{"compound": "cubic LaH2", "system": "+1% biaxial strain in the (110) plane", "method": "GGA-PBEsol", "D(E) averaged from about 0.2 eV below to about 0.2 eV above EF [states/eV per atom]": 0.323, "Fermi velocity averaged over the Fermi surface [10⁵ m/s]": 5.012, "isotropically averaged Drude plasma energy [eV]": 3.897, "ρ0λ averaged over transport directions [10⁻¹⁶ Ω m²]": 16.95, "ΔE vs. the undeformed cell [meV atom⁻¹]": 1.236, "mean in-plane stress σ∥ (positive = tensile) [GPa]": 1.329, "measured": "LaH2 (Fm-3m): plasma energy 3.88 eV (film, ellipsometry)"}
{"compound": "AlB3As4", "space_group": "R3m", "system": "on the lattice of AlB3P4", "method": "GGA-PBEsol", "D(E) averaged from about 0.2 eV below to about 0.2 eV above EF [states/eV per atom]": 0.142}
{"compound": "VSi2", "space_group": "Fm-3m", "method": "DFT-LDA", "D(E) averaged from about 0.2 eV below to about 0.2 eV above EF [states/eV per atom]": 1.140, "Fermi velocity averaged over the Fermi surface [10⁵ m/s]": 3.343}
{"compound": "TaNi", "space_group": "P4/nmm", "method": "GGA-PBEsol", "D(E) averaged from about 0.2 eV below to about 0.2 eV above EF [states/eV per atom]": 0.541, "Fermi velocity averaged over the Fermi surface [10⁵ m/s]": 4.344, "shear modulus (VRH average) [GPa]": 86.96, "Young's modulus E in the Hill approximation [GPa]": 231.7, "second-order elastic constant C11 [GPa]": 298.1, "second-order elastic constant C12 [GPa]": 205.7}
{"compound": "Ba2Mg3Ag", "space_group": "R-3m", "method": "GGA-PBEsol", "D(E) averaged from about 0.2 eV below to about 0.2 eV above EF [states/eV per atom]": 0.996, "shear modulus (VRH average) [GPa]": 10.22, "Young's modulus E in the Hill approximation [GPa]": 27.14, "second-order elastic constant C11 [GPa]": 37.91, "second-order elastic constant C12 [GPa]": 19.93, "second-order elastic constant C13 [GPa]": 21.39}
{"compound": "Cd2Cu", "space_group": "I4/mmm", "method": "r²SCAN", "D(E) averaged from about 0.2 eV below to about 0.2 eV above EF [states/eV per atom]": 0.223, "Fermi velocity averaged over the Fermi surface [10⁵ m/s]": 14.43, "isotropically averaged Drude plasma energy [eV]": 8.832, "ab-plane unscreened plasma frequency [eV]": 8.738, "Drude plasma energy ħω_p along the c axis [eV]": 9.016, "ρ0λ averaged over transport directions [10⁻¹⁶ Ω m²]": 9.861}
{"compound": "CaIrCuZn", "space_group": "R3m", "method": "HSE", "D(E) averaged from about 0.2 eV below to about 0.2 eV above EF [states/eV per atom]": 0.344, "Fermi velocity averaged over the Fermi surface [10⁵ m/s]": 6.437}
{"compound": "Pd4InGaAl4", "space_group": "C2/m", "system": "-3% uniaxial strain along [001]", "method": "r2SCAN+SOC", "D(E) averaged from about 0.2 eV below to about 0.2 eV above EF [states/eV per atom]": 0.236, "ΔE vs. the undeformed cell [meV atom⁻¹]": 7.536, "applied uniaxial stress (σ > 0 for tension) [GPa]": -4.883}
{"compound": "LaRuBN", "space_group": "P4/nmm", "method": "r2SCAN+SOC", "D(E) averaged from about 0.2 eV below to about 0.2 eV above EF [states/eV per atom]": 0.419}
{"compound": "Zr2PtAu", "space_group": "P4/mmm", "method": "MS-PBEl", "remark": "doubtful: it relaxed to a cell whose proportions differ from the given one's by over 8%", "D(E) averaged from about 0.2 eV below to about 0.2 eV above EF [states/eV per atom]": 1.075, "Fermi velocity averaged over the Fermi surface [10⁵ m/s]": 4.851}
{"compound": "Al4NP2Sb", "space_group": "P-4m2", "method": "GGA-PBEsol", "D(E) averaged from about 0.2 eV below to about 0.2 eV above EF [states/eV per atom]": 0.045}
{"compound": "TiMo2Cu", "space_group": "F-43m", "method": "GGA-PBEsol", "D(E) averaged from about 0.2 eV below to about 0.2 eV above EF [states/eV per atom]": 1.148, "Fermi velocity averaged over the Fermi surface [10⁵ m/s]": 2.455, "shear modulus (VRH average) [GPa]": 39.55, "Young's modulus E in the Hill approximation [GPa]": 111.5, "second-order elastic constant C11 [GPa]": 230.2, "second-order elastic constant C12 [GPa]": 194.3}